| Compound | Symmetry | System | Theory | Remark | Result | experiment |
|---|---|---|---|---|---|---|
| magnesium sulfide (MgS) | P6<sub>3</sub>mc | - | PET-MAD-S 1.6 (machine-learned potential) | - | volume 22.7 Å³ per atom | MgS (Fm-3m): volume = 17.61 Å³/atom (diffraction) |
| HfTiVN<sub>3</sub> | P3m1 | under biaxial strain of -1.6% in the (10-10) plane | AM05 | - | volume 9.6 Å³ per atom | - |
| MoWS<sub>4</sub> | - | two-dimensional (2D) nanosheet | GGA-PBEsol | - | lowest optical phonon at the zone centre (negative if imaginary) 144.6 cm⁻¹ | - |
| LuAl<sub>3</sub>O<sub>6</sub> | R3 | - | PBEsol+D3(BJ) | doubtful | hole mass (harmonic mean over directions) 2.232 m_e | - |
| Zn<sub>2</sub>PbP<sub>2</sub> | P-4m2 | - | PET-MAD-S 1.6 (machine-learned potential) | - | shear modulus (Hill average) 5.16 GPa; Young's modulus (Hill average) 15.10 GPa; elastic constant C11 83.05 GPa; elastic constant C12 73.16 GPa; elastic constant C13 55.07 GPa; elastic constant C33 99.99 GPa | - |
| Ru<sub>2</sub>Co<sub>2</sub>NiSi<sub>10</sub> | R3m | [0001] axis strained uniaxially by +0.75% | GGA-PBE | - | calculated band gap 0.00 eV | - |
| B<sub>2</sub>S<sub>2</sub>Te | I4<sub>1</sub>md | at a pressure of 1.5 GPa | HSE06@PBE | - | calculated band gap 2.72 eV | - |
| ZrIr<sub>6</sub>Ge<sub>3</sub>Si<sub>3</sub> | P-6m2 | - | GGA-PBEsol | - | volume 15.2 Å³ per atom | - |
| MgCdZnS3 | P3m1 | +2.4% biaxial strain in the (0001) plane | GGA-PBE | - | calculated smallest direct gap 1.578 eV | - |
| α-silicon nitride | P31c | [11-20] axis strained uniaxially by +2.4% | PET-MAD-S 1.6 (machine-learned potential) | - | volume 10.6 Å³ per atom | unstrained Si3N4 (P31c): volume = 10.49 Å³/atom (diffraction) |
| indium monotelluride (InTe) | Pnnm | - | GGA-PBEsol | - | density 6.713 g/cm³; mean distance to the nearest neighbour 2.861 Å; lattice constant a 4.612 Å; lattice constant b 11.74 Å; lattice constant c 4.429 Å; mean distance from the Te site to its 3 nearest neighbours 2.914 Å | InTe (tetragonal, I4/mcm): density = 6.29 g/cm³ |
| AlB<sub>7</sub>As<sub>8</sub> | Pmm2 | - | rev-vdW-DF2 | - | mean electron mass 0.32 electron masses | - |
| Ge2SiC | Pmm2 | -2% uniaxial strain along [010] | GGA-PBE | - | density of states within about 0.2 eV of the Fermi level 0.238 states/eV per atom; mean Fermi velocity 9.089 10⁵ m/s; energy relative to the unstrained cell 3.295 meV/atom; uniaxial stress, positive in tension -3.036 GPa | - |
| PdPt<sub>3</sub>Ge<sub>2</sub>Si<sub>2</sub> | Pm | under biaxial strain of -1.2% in the (001) plane | GGA-PBE | - | longest distance from Si to its first shell of neighbours 2.937 Å; strain normal to the (001) plane 1.273 % | - |
| HgSrN | P4<sub>2</sub>/mmc | - | GGA-PBEsol | - | energy of formation -0.36 eV per atom | - |
| K2PbCuCl6 | Fm-3m | at 0.5 GPa | r²SCAN | doubtful | density of states within about 0.2 eV of the Fermi level 0.174 states/eV per atom | - |
| GaAs | F-43m | on the lattice of GaP | LDA | without LO-TO splitting | top optical phonon 314 cm⁻¹ | unstrained GaAs (F-43m): highest zone-centre phonon = 269 cm⁻¹ (far-infrared ellipsometry) |
| CaCu<sub>2</sub>ZrS<sub>4</sub> | Pc | - | GGA-PBEsol | - | volume 17.2 Å³ per atom | - |
| Al<sub>4</sub>Se<sub>3</sub>S | P3m1 | - | rev-vdW-DF2 | - | calculated smallest direct gap 2.162 eV | - |
| Ba<sub>2</sub>SrZr<sub>3</sub>O<sub>9</sub> | Cmmm | - | GGA-PBE | - | calculated band gap 3.10 eV | - |
| Ba<sub>2</sub>ZrSnO<sub>6</sub> | P4/mmm | ordered P4/mmm structure with 33% unlike-atom pairs | GGA-PBE | - | volume 14.8 Å³ per atom | - |
| NbPI | P-6m2 | - | r²SCAN | - | density of states within about 0.2 eV of the Fermi level 0.486 states/eV per atom | - |
| HfZrSi<sub>2</sub>O<sub>8</sub> | Pmmm | in the HfZrGe<sub>2</sub>O<sub>8</sub> lattice | GGA-PBE | - | lowest optical phonon at the zone centre (negative if imaginary) -318.1 cm⁻¹ | - |
| Co<sub>2</sub>GaAl | P4/mmm | - | GGA-PBE | without LO-TO splitting | top optical phonon 355 cm⁻¹ | - |
| IrPdGe | P4/nmm | - | SevenNet-0 (machine-learned potential) | - | elastic constant C11 177.5 GPa; elastic constant C12 148.8 GPa; elastic constant C13 144.2 GPa; elastic constant C33 289.1 GPa; elastic constant C44 -26.72 GPa | - |
| Cd3SeTe2 | Cm | +0.5% uniaxial strain along [001] | MACE-MPA-0 (machine-learned potential) | - | energy relative to the unstrained cell 0.054 meV/atom; uniaxial stress, positive in tension 0.102 GPa | - |
| RhSn | P6<sub>3</sub>/mmc | - | r²SCAN | - | density of states within about 0.2 eV of the Fermi level 0.356 states/eV per atom; mean Fermi velocity 8.091 10⁵ m/s | - |
| Ba<sub>2</sub>RuNbO<sub>6</sub> | P4/mmm | under biaxial strain of +1% in the (001) plane | GGA-PBE | - | calculated band gap 0.00 eV | - |
| Hf2ZrS6 | - | sheet | GGA-PBEsol | - | ionization potential 6.33 eV | - |
| zircon-type ZrSiO<sub>4</sub> | - | under biaxial strain of +1.5% in the (100) plane | HSE06@PBE | - | calculated band gap 6.71 eV | unstrained ZrSiO4 (body-centred tetragonal, I41/amd): band gap = 6.5 eV (approximate) |
| Na<sub>2</sub>NbPO<sub>6</sub> | R32 | - | GGA-PBEsol | - | volume 14.1 Å³ per atom | - |
| HgCd<sub>2</sub>S<sub>2</sub>Se | P3m1 | - | vdW-DF-cx | doubtful: so small a gap may close between the k-points | calculated band gap 0.09 eV | - |